DFT results

[DFT (r2SCAN)] cubic B4AsP3 [P-43m]: formation energy = -0.4 eV/atom
[PET-OMat-S (machine-learned potential)] cubic AuMgCuZn [F-43m]: formation energy = -0.2 eV/atom
[PET-OMAD-S (machine-learned potential)] MgTaPt2 [Pmm2]: formation energy = -0.7 eV/atom
[SCAN] SiSSe [P21/c] (remark: doubtful: it includes the strain energy of another functional's geometry): formation energy = -0.6 eV/atom
[hybrid DFT (HSE06)] tetragonal Zr2CoAs4 [P-4m2]: formation energy = -0.8 eV/atom
[optB86b-vdW] Sr2PbSnO6 [P21/c] (remark: doubtful: it includes the strain energy of another functional's geometry): formation energy = -2.2 eV/atom
[DFT (LDA)] trigonal Co2Si3 [P-3m1]: formation energy = -0.6 eV/atom
[MACE-MPA-0 (machine-learned potential)] W2VSi2Ge [Cmmm]: formation energy = 0.1 eV/atom
[DFT-PBEsol] tetragonal Al4CO4 [I-4]: formation energy = -2.2 eV/atom [observed: Al4CO4 (Cmc21): formation enthalpy = -2303 kJ/mol, or -2.652 eV/atom (powder, 298.15 K, vapour pressure measurements)]
[DFT (r2SCAN)] monoclinic TlSeS [P21/c]: formation energy = -0.1 eV/atom
[hybrid DFT (HSE06)] monoclinic NaCd2InSeS3 [Cm]: formation energy = -0.8 eV/atom
[hybrid DFT (HSE06)] Ru3Ir2Ag [P3m1] (remark: doubtful: it includes the strain energy of another functional's geometry): formation energy = 0.2 eV/atom
[DFT (r2SCAN)] K4HClBr2 [P2/m]: formation energy = -1.6 eV/atom
[DFT-PBEsol] chalcopyrite CuGaTe2 [I-42d]: formation energy = -0.2 eV/atom [observed: formation enthalpy = -168.2 kJ/mol]
[DFT (r2SCAN)] orthorhombic InGa3Al2N6 [Pmm2]: formation energy = -0.8 eV/atom
[hybrid DFT (HSE06)] trigonal Pd9Al2Sn [P-3m1]: formation energy = -0.7 eV/atom